NaNbO2 in R3m by MACE-MPA-0 (machine-learned potential) => mean atomic volume 11.5 Å^3/atom; vs measured: NaNbO2 (P63/mmc): volume = 11.01 Å³/atom (diffraction)
Ti3N4 in R-3m by BEEF-vdW => G_H 44.28 GPa, Young's modulus (Voigt–Reuss–Hill average) 124.0 GPa, elastic stiffness c11 364.0 GPa, elastic stiffness c12 181.0 GPa, elastic stiffness c13 142.1 GPa, elastic stiffness c33 249.6 GPa